| Compound | Symmetry | System | observed | Theory | Theoretical band gap [eV] |
|---|---|---|---|---|---|
| PtNi5 | P2/m | - | - | r2SCAN | 0.00 |
| OsSi4Sb4 | No. 1 | - | - | optB88-vdW | 0.80 |
| thallium arsenic selenide | No. 160 | at 1.5 GPa | Tl3AsSe3 (R3m) at ambient pressure: band gap 1.3 eV | HSE03 | 0.86 |
| Ta3N2S | No. 194 | - | - | PBEsol | 0.00 |
| Al2AsBi | C222 | - | - | revTPSS | 0.73 |
| AgSc3Mg2 | No. 123 | - | - | vdW-DF2 | 0.00 |
| PbCs2F2At2 | No. 139 | at 1.5 GPa | - | LDA | 2.37 |
| MoGe | P213 | - | - | PBEsol | 0.00 |
| MgCd5S4Se2 | No. 25 | - | - | HSE06 | 2.14 |
| BiCu4 | No. 87 | - | - | HSE06 | 0.00 |
| B1 aluminum nitride | - | +1% biaxial strain in the (001) plane, other dimensions held | unstrained AlN (wurtzite, P63mc): band gap 6.2 eV (298 K) | PBEsol | 4.18 |
| AlLiRb2F6 | No. 164 | -3% biaxial strain in the (11-20) plane, other dimensions held | - | DD-PBE0+SOC | 13.38 |
| chalcopyrite zinc germanium arsenide | - | +1.2% biaxial strain in the (001) plane | unstrained ZnGeAs2 (chalcopyrite, I-42d): band gap 1.15 eV (300 K) | LAK | 0.85 |
| CuPt2Ir | No. 47 | - | - | HSE06 | 0.00 |
| WScCa2O6 | No. 12 | - | - | HSE12+SOC | 0.00 |
| Al2ZnAgBa | No. 44 | - | - | HSE12s+SOC | 0.00 |
| NbW2Mo | Fm-3m | - | - | HSE06 | 0.00 |
| AgAu5In2 | I4/mmm | - | - | r2SCAN+SOC | 0.00 |
| magnesium titanate | No. 62 | on the lattice of MgSiO3 | unstrained MgTiO3 (geikielite, R-3): band gap 3.7 eV | HSE06 | 4.25 |
| ZnAgSc4 | No. 123 | - | - | HSE06 | 0.00 |
| scandium aluminate | No. 148 | - | - | r2SCAN | 5.04 |
| CaF2-type cobalt disilicide | - | +4.5% shear strain between [110] and [001] | - | HSE06 | 0.00 |
| nitrogen | No. 15 | -1% uniaxial strain along [001] | N2 (Pa-3): optical gap 8.5 eV (film, 6 K, VUV absorption) | vdW-DF-cx | 7.25 |
| ZnIr2Sn2 | P-3m1 | on the lattice of MgIr2Sn2 | - | r2SCAN+D3(BJ)-ATM | 0.00 |